Formula; Space group; Case; Method; Remark; Result; experiment
MgO6Si2Zn; Cm; -; r2SCAN; doubtful; hole mass (harmonic mean over directions) 1.993 m_e; -
CrN3VW; P3m1; -; LDA; doubtful: it includes the strain energy of another functional's geometry; formation energy -1.0 eV per atom; -
HfO8Ti2Zr; C222; +1.6% strain along [001], no Poisson relaxation; PBEsol; doubtful; hole mass (harmonic mean over directions) 2.541 m_e; -
Ge2Si3; Cm; (010) biaxial strain, ε = -3%; PBEsol; -; volume 20 Å³ per atom; -
AsGaInSb; R3m; at the lattice parameters of InGaPSb; PBEsol; -; lowest optical phonon at the zone centre (negative if imaginary) 35.24 cm⁻¹; -
hexagonal La2O3; P-3m1; +1.5% biaxial strain in the (0001) plane; PBEsol; -; volume 16 Å³ per atom; unstrained La2O3 (Ia-3): volume = 18.62 Å³/atom (diffraction)
PbSSeSn; P4/mmm; +2% strain along [110], no Poisson relaxation; PBE; without LO-TO splitting; highest zone-center phonon 101 cm⁻¹; -
Hg2SeTe; P3m1; -; MACE-MPA-0 (machine-learned potential); -; lowest optical phonon at the zone centre (negative if imaginary) 25.01 cm⁻¹; -
Al2BeCSi; P3m1; under 3 GPa pressure; PET-MAD-S 1.6 (machine-learned potential); -; volume 14 Å³ per atom; -
Se5TaV; Pm; under 4 GPa pressure; PBEsol; -; "density of states within about 0.2 eV of the Fermi level 0.609 states/eV per atom; spin polarisation near the Fermi level 20.20 %; largest spin moment on one atom 0.489 μB"; -
CHfN2Ti2; I4/mmm; uniaxial [001] strain of -3%; PBEsol; -; volume 10 Å³ per atom; -
Na2NbO6Ta; R3; -; AM05; doubtful: it includes the strain energy of another functional's geometry; formation energy -2.5 eV per atom; -
C2HfSi; P3m1; -; PET-MAD-S 1.6 (machine-learned potential); -; bulk modulus 169 GPa; -
Bi2O6RuV; P4/mmm; -; LDA; doubtful: it includes the strain energy of another functional's geometry; formation energy -1.5 eV per atom; -
Al4Cr3Ni9; P4/mmm; -; PBE; -; largest spin moment on one atom 2.640 μB; -
calcium ruthenium trioxide; I4/mcm; -; revTPSS; -; "density of states within about 0.2 eV of the Fermi level 0.693 states/eV per atom; spin polarisation near the Fermi level -38.32 %; largest spin moment on one atom 0.348 μB"; -
Al3In2N7Sc2; R3m; (0001) plane strained biaxially by +3%, remaining dimensions unchanged; PBEsol; -; "hole mass (harmonic mean over directions) 0.628 m_e; energy relative to the unstrained cell 29.50 meV/atom; mean in-plane stress, positive in tension 14.51 GPa"; -
K3TaSb2O9; P-3m1; -; PBE0@PBE; -; calculated band gap 4.1 eV; -
rhombohedral beta-CCuNS; -; -; PBEsol+U; -; hole mass (harmonic mean over directions) 0.606 m_e; -
strontium titanate; Amm2; under 1.5 GPa pressure; r2SCAN; -; calculated band gap 2.4 eV; SrTiO3 (Pm-3m) at ambient pressure: band gap = 3.2 eV (powder, photoelectrochemical photocurrent spectrum)
CoCrF6K; C2/c; -; r2SCAN; -; magnetic moment 0.0 μB per atom; -
GaAlSb2; Cm; +3.6% uniaxial strain along [100]; PET-OMAD-S (machine-learned potential); -; "energy relative to the unstrained cell 9.234 meV/atom; uniaxial stress, positive in tension 2.846 GPa"; -
CuFeSeTe; R3m; -; PBE; -; "density of states within about 0.2 eV of the Fermi level 0.663 states/eV per atom; mean Fermi velocity 3.562 10⁵ m/s; spin polarisation near the Fermi level -27.04 %; largest spin moment on one atom 2.692 μB"; -
silver plumbite; C2/c; -; PBE; -; volume 19 Å³ per atom; volume = 17.30 Å³/atom (diffraction)